- CuAl3P2Se2 (P-4m2): r2SCAN meta-GGA compression modulus 81 GPa
- Bi2PdO4 (P4/ncc): r2SCAN meta-GGA compression modulus 55 GPa
- LaNiO3 (R-3c): r2SCAN meta-GGA compression modulus 186 GPa; vs experiment: bulk modulus = 188 GPa (powder, room-temperature measurement)
- SrRuSn2 (Cmcm): r2SCAN meta-GGA compression modulus 64 GPa
- rock-salt CeN, NM calculation: r2SCAN meta-GGA compression modulus 161 GPa; vs experiment: CeN (Fm-3m): bulk modulus = 153 GPa (X-ray diffraction under pressure)
- Li3AlB6C6 (P-31m): r²SCAN+rVV10 compression modulus 176 GPa
- Bi2O2(C4O4) (C2/m): r²SCAN+rVV10 compression modulus 48 GPa
- BaHf20Se12 (P2/m): r2SCAN meta-GGA compression modulus 102 GPa
- NpB6O12 (R-3): r²SCAN+rVV10 compression modulus 51 GPa
- W2Au2C (R-3m): r2SCAN meta-GGA compression modulus 225 GPa
- LaAlSi (I41md): r2SCAN meta-GGA compression modulus 82 GPa
- Ru2NbO6 (Pmmn): r2SCAN meta-GGA compression modulus 234 GPa